With r2SCAN, we obtain for cuprite (Cu2O) a compression modulus of 127 GPa. Experiment gives it a bulk modulus of 114.4 GPa (cubic cuprite-type). With PET-OMat-S (machine-learned potential), we obtain for MgZn4Se5 [R3m, No. 160] a compression modulus of 53 GPa. With Stillinger-Weber (force field), we obtain for Zn2SSe [R3m] a compression modulus of 84 GPa. Calculations on CoNiIn2 [P4/mmm] with PBEsol yield a compression modulus of 143 GPa. Calculations on Hg5S4Se [R3m] with PET-MAD-S 1.6 (machine-learned potential) yield a compression modulus of 52 GPa. With PET-OMat-S (machine-learned potential), we obtain for SnHfGe2 [P-4m2, No. 115] a compression modulus of 53 GPa. Calculations on TiSn3S8 [R-3m, No. 166] with PET-MAD-S 1.6 (machine-learned potential) yield a compression modulus of 47 GPa. With LDA, we obtain for GaAlNP [P3m1, No. 156] a compression modulus of 115 GPa. With PET-OMat-S (machine-learned potential), we obtain for CrNbO4 [Cmmm, No. 65] a compression modulus of 196 GPa. Experimentally, CrNbO4 (alloy, P42/mnm) has a bulk modulus of 180 GPa. With MACE-MPA-0 (machine-learned potential), we obtain for AuCo2AlO4 [C2/m] (remark: doubtful: it relaxed to a cell whose proportions differ from the given one's by over 8%) a compression modulus of 90 GPa. Calculations on BeTe3 [P-42_1m, No. 113] with PBEsol (remark: doubtful: the cell is unstable against strain in DFT) yield a compression modulus of 30 GPa. With r2SCAN+rVV10, we obtain for MgCr2Te4 [Fd-3m, No. 227] (P = 5 GPa) a compression modulus of 76 GPa. With PET-OMat-S (machine-learned potential), we obtain for ReMoO6 [P6/mmm, No. 191] a compression modulus of 166 GPa. With MACE-MPA-0 (machine-learned potential), we obtain for CaY2FeO6 [R-3] a compression modulus of 83 GPa. With MACE-MPA-0 (machine-learned potential), we obtain for wurtzite AlAs [P6_3mc, No. 186] (at the lattice parameters of GaAs) a compression modulus of 82 GPa. Experiment gives unstrained AlAs (zincblende, F-43m) a bulk modulus of 77 GPa. With PET-OMat-S (machine-learned potential), we obtain for Ti3NbC4 [P-43m, No. 215] a compression modulus of 163 GPa. Calculations on ZnAl2SnO6 [P-3m1, No. 164] with SevenNet-l3i5+D3(BJ) (machine-learned potential) yield a compression modulus of 106 GPa. With PET-OMat-S (machine-learned potential), we obtain for Ti2TaWAl8 [Imm2, No. 44] a compression modulus of 122 GPa. Calculations on LiLaRu2O6 [P4/mmm] with SevenNet-l3i5 (machine-learned potential) yield a compression modulus of 168 GPa. With SevenNet-l3i5 (machine-learned potential), we obtain for YAl3O6 [C2/m, No. 12] a compression modulus of 136 GPa. With PET-OMat-S (machine-learned potential), we obtain for TaWB4 [P-6m2, No. 187] a compression modulus of 295 GPa. With PBE, we obtain for cubic GaAs a compression modulus of 61 GPa. As measured, GaAs (F-43m) has a bulk modulus of 74.8 GPa (zincblende). Calculations on ScV2N2Br [P-6m2] with PW91 yield a compression modulus of 147 GPa. With MACE-MPA-0 (machine-learned potential), we obtain for ScTiIr6B [F-43m] a compression modulus of 283 GPa. With PBEsol, we obtain for Ag2In2TeSe3 [Fmm2, No. 42] a compression modulus of 51 GPa. With PET-OMAD-S (machine-learned potential), we obtain for MgAl2CGe [P3m1, No. 156] a compression modulus of 89 GPa. With PBEsol, we obtain for cubic K3Bi a compression modulus of 13 GPa. With PET-MAD-S 1.6 (machine-learned potential), we obtain for Sc2InAlN4 [R3m, No. 160] a compression modulus of 214 GPa. Calculations on Cs2HfMgBr6 [P-3m1, No. 164] with PET-OMat-S (machine-learned potential) yield a compression modulus of 12 GPa. With MACE-MPA-0 (machine-learned potential), we obtain for MoRu2Co [P4/mmm] (on the lattice of NbRu2Co) a compression modulus of 235 GPa. With SevenNet-l3i5 (machine-learned potential), we obtain for NbN [I4_1md, No. 109] a compression modulus of 266 GPa. In the lab, NbN (hexagonal epsilon-NbN, P63/mmc) shows a bulk modulus of 373.3 GPa (ceramic, 300 K, ultrasonic interferometry). With PET-MAD-S 1.6 (machine-learned potential), we obtain for GaInO3 [R3, No. 146] a compression modulus of 160 GPa.